Calculated properties

At the LDA level, monoclinic CH5NO2 [Pc] (P = 2 GPa) shows a theoretical min. direct gap of 4.021 eV.

At the PBEsol level, ZrTa2C [Cmmm] (-1% biaxial strain in the (001) plane) shows a density of states within about 0.2 eV of the Fermi energy of 0.475 states/eV per atom, an avg. Fermi velocity vF of 3.848 10⁵ m/s, a strain energy per atom of 4.560 meV/atom and an average in-plane stress (tensile positive) of -4.621 GPa.

According to LDA, cubic NbPt3 [Pm-3m] ((001) in-plane biaxial strain of +1%) has a density of states within about 0.2 eV of the Fermi energy of 1.381 states/eV per atom and an avg. Fermi velocity vF of 2.325 10⁵ m/s.

According to M08-HX, full-Heusler Ba2AuSb (+4.5% equibiaxial strain in (001), other strain components zero) has a theoretical bandgap energy of 2.66 eV.

According to optB88-vdW, tetragonal Si5C3Ge2 [I-4m2] ((001) in-plane biaxial strain of +1.6%) has a theoretical bandgap energy of 0.00 eV.

According to MACE-MPA-0 (machine-learned potential), monoclinic GaScIn2N4 [Cm] ((100) in-plane biaxial strain of +2%) has a lowest ω_opt(Γ) (< 0 if imaginary) of -25.36 cm^-1.

According to LDA, monoclinic MgAuF4 [P21/c] (remark: without LO-TO splitting) has a highest Γ-point phonon frequency of 502 cm^-1.

According to r2SCAN, orthorhombic InGaAl2N4 [Amm2] has a cell volume per atom of 11.9 Å³/atom.

According to r2SCAN, SrMoF6 [P312] (+1.6% biaxial strain in the (11-20) plane) (remark: doubtful: the cells may differ in a second way, such as a distortion that only some of them made, so their differences needn't come from the stated change) has a strain energy per atom of -0.831 meV/atom and an average in-plane stress (tensile positive) of 0.682 GPa.

At the r2SCAN level, tetragonal Fe2NiZnC [P4/mmm] shows a magnetization M of 0.95 μB per atom.

According to PBEsol, orthorhombic LaCaNiCu [Amm2] (remark: without LO-TO splitting) has a highest Γ-point phonon frequency of 186 cm^-1.

At the MACE-MPA-0 (machine-learned potential) level, Cd3ZnTe3S [Pmm2] shows a vt (polycrystal) of 1.694 km/s and a ΘD (elastic) of 178.0 K.

According to GFN1-xTB (tight binding), rhombohedral GaAl3As3Sb [R3m] has a B0 of 55 GPa.

At the HSE06 level, BaTaN2 [R-3m] shows an E_form of -0.90 eV per atom.

At the r2SCAN level, cubic K2HfTeO6 [Fm-3m] (uniaxial [001] strain of +2.4%) shows a cell volume per atom of 13.1 Å³/atom.

At the AM05 level, cubic CdSiF6 [Fm-3m] (remark: doubtful) shows a harmonic mean of the directional hole effective masses of 4.032 mₑ.

According to PET-OMAD-S (machine-learned potential), Si2Te3S [C2] (remark: doubtful: it relaxed to a cell whose proportions differ from the given one's by over 8%) has a B0 of 16 GPa.

At the PBEsol level, SiGe9 [Cm] shows a cell volume per atom of 22.5 Å³/atom.

At the HSE06 level, monoclinic K2CdThTeS3 [Pm] shows a theoretical bandgap energy of 1.97 eV.

At the vdW-DF3-opt2 level, trigonal AuNiSb2 [P-3m1] shows a cell volume per atom of 20.5 Å³/atom.

According to rigid-ion Morse (force field), CaSnSi2O7 [C2] (remark: without LO-TO splitting) has a highest Γ-point phonon frequency of 957 cm^-1.

At the HISS level, Sr5CaGa4As8 [C2] shows an effective mass of electrons of 0.34 mₑ.

According to PET-OMat-S (machine-learned potential), Ba2SiO4 [I4/mmm] has a cell volume per atom of 14.6 Å³/atom. As measured, Ba2SiO4 (Pnma) has a volume of 15.84 Å³/atom (diffraction).

According to PBEsol, trigonal CoNi2In2 [P3m1] has a density of states within about 0.2 eV of the Fermi energy of 1.036 states/eV per atom, a spin polarization near the Fermi level of -30.59 % and a highest spin moment of any atom of 0.888 Bohr magnetons.